| crystal | space group | case | method | result | measured |
|---|---|---|---|---|---|
| Ta2CAl | R-3m | - | PET-MAD-S 1.6 (machine-learned potential) | bulk modulus 158 GPa | Ta2CAl (P63/mmc): bulk modulus = 251 GPa (by compression in a diamond-anvil cell) |
| KLaTiO<sub>4</sub> | P4/nmm | +1% biaxial strain parallel to (001) | DFT (PBEsol) | volume 14.1 Å³ per atom | unstrained KLaTiO4 (P4/nmm): volume = 14.20 Å³/atom (298 K, diffraction) |
| brannerite-type zinc metavanadate | - | -0.8% biaxial strain parallel to (001) | r2SCAN meta-GGA | calculated band gap 2.50 eV | unstrained ZnV2O6 (C2/m): band gap = 2.09 eV (powder, diffuse reflectance) |
| Ti2WNbRu4 | Pmmm | - | PET-MAD-S 1.6 (machine-learned potential) | lowest optical phonon at the zone centre (negative if imaginary) -29.35 cm⁻¹ | - |
| nickel | Cmcm | - | rSCAN | calculated band gap 0.00 eV | Ni (Fm-3m): band gap = 0 eV (a metal, no gap) |
| Hf2Nb3N5 | R-3m | at 5 GPa | r2SCAN meta-GGA | change in volume -1.602 % | - |
| Zn<sub>2</sub>SSe | P-4m2 | (110) in-plane biaxial strain of +1.5%, no out-of-plane cell relaxation | HSE06@PBE | calculated smallest direct gap 2.335 eV | - |
| InAlO3 | R32 | -2.25% biaxial strain in the (11-20) plane, other dimensions held | MACE-MPA-0 (machine-learned potential) | energy relative to the unstrained cell 14.98 meV/atom; mean in-plane stress, positive in tension -10.40 GPa | - |